Computed values

Compound, Symmetry, System, Method, Remark, Result, measured
RuBiO3, R3c, +1% biaxial strain parallel to (0001), WC, -, calculated energy band gap 0.00 eV, -
Co6WTa, P4/mmm, +1.6% biaxial strain parallel to (001), rSCAN, -, calculated energy band gap 0.00 eV, -
Ga5Sb4Bi, I-4m2, keeping the In5Sb4Bi lattice, PBE, -, average nearest-neighbor distance ⟨dNN⟩ 2.885 Å; average Ga-site bond length (4 nearest neighbors) 2.892 Å, -
RuMgAs2, R3m, -, PET-OMat-S (machine-learned potential), -, volume 23.7 Å3/atom, -
CaKI3, Pm-3m, -, MACE-MPA-0 (machine-learned potential), -, volume 47.2 Å3/atom, -
briartite (FeCu2GeS4), -, -0.8% [001] uniaxial strain, PBE, not the ground state, total magnetic moment per atom 0.49 μB per atom, -
TlAlO2, Fd-3m, -, PBE, -, volume 16.5 Å3/atom, TlAlO2 (R-3m): volume = 14.90 Å³/atom (diffraction)
Al2In4P5Sb, Pm, -1.5% [001] uniaxial strain, PBE+D3(BJ), -, volume 24.9 Å3/atom, -
Ir6TiBaSi4, P6/mmm, -, PBEsol, -, spin polarization near EF 30.52 %, -
ReSeTe, -, free-standing 2D crystal, PBE, without LO-TO splitting, ω_max(Γ) 249 1/cm, -
Pb3STe2, I4/mmm, +2.4% uniaxial strain along [001], PBEsol, -, cell length a 4.443 Å; c 19.21 Å; ρ_calc 7.959 g cm⁻³; average nearest-neighbor distance ⟨dNN⟩ 3.059 Å; d_min(Te–first shell) 3.154 Å; longest Te–neighbour distance in the first coordination sphere 3.388 Å, -
TiHf2N3, C2/m, C2/m-ordered, rVV10, -, D(E) averaged from about 0.4 eV below to about 0.4 eV above EF 0.372 states/eV per atom, -
cubic SrRuO3, Pm-3m, -, PBE, -, D(E) averaged from about 0.2 eV below to about 0.2 eV above EF 0.466 states/eV per atom; spin polarization near EF -0.82 %; max. atomic spin moment ms 1.232 μ_B, "SrRuO3 (Pnma): ordered moment = 1.4 μB (for Ru, neutron powder diffraction)"
Mn3GdSr2O7, Pmmm, -, PBE+U, -, volume 14.0 Å3/atom, -
ZrSiO4, I41/amd, -3% uniaxial strain along [110], PET-MAD-S 1.6 (machine-learned potential), -, volume 10.9 Å3/atom, unstrained ZrSiO4 (I41/amd): volume = 10.86 Å³/atom (diffraction)
ordered Ba0.5Sr0.5ZrO3, P4/mmm, at 6 GPa, LDA, -, cell length a 4.088 Å; c 8.174 Å; ρ_calc 6.119 g cm⁻³; average nearest-neighbor distance ⟨dNN⟩ 2.204 Å; d_min(Zr–first shell) 2.018 Å; longest Zr–neighbour distance in the first coordination sphere 2.069 Å, -
BaCaSb4, Pm, -0.8% biaxial strain in the (001) plane, PBE, -, D(E) averaged from about 0.2 eV below to about 0.2 eV above EF 0.233 states/eV per atom; total energy per atom referenced to zero strain 0.764 meV/atom; mean in-plane stress σ∥ (positive = tensile) -0.465 GPa, -
ordered Sc0.5Al0.5N, P4/mmm, +1% biaxial strain parallel to (110), PBE, -, cell length a 3.068 Å; c 4.395 Å; ρ_calc 4.012 g cm⁻³; average nearest-neighbor distance ⟨dNN⟩ 2.152 Å; d_min(N–first shell) 2.152 Å; longest N–neighbour distance in the first coordination sphere 2.198 Å, -
ordered Sb2Se0.5Te2.5, -, "free-standing 2D crystal, strained +0.5% along both in-plane axes", PBE, -, lowest Γ-point phonon frequency excluding acoustic modes (imaginary reported as negative) 35.56 1/cm, -
NiFeH4, Cmmm, -, HSEsol, -, calculated energy band gap 0.00 eV, -
B2 PdZn, -, -, PBEsol, -, volume 13.7 Å3/atom, PdZn (P4/mmm): volume = 14.06 Å³/atom (diffraction)
TiLa2ZnO6, R-3, -, r2SCAN0, -, calculated energy band gap 5.83 eV, "TiLa2ZnO6 (P21/c): band gap = 3.9 eV (powder, diffuse reflectance)"
SnCdPbTe3, Cm, +4.5% [100] uniaxial strain, PET-OMat-S (machine-learned potential), -, total energy per atom referenced to zero strain 3.434 meV/atom; uniaxial tensile stress (negative in compression) 0.758 GPa, -
CuAgCl2, P3m1, at 6 GPa, HSEsol, -, calculated energy band gap 1.95 eV, -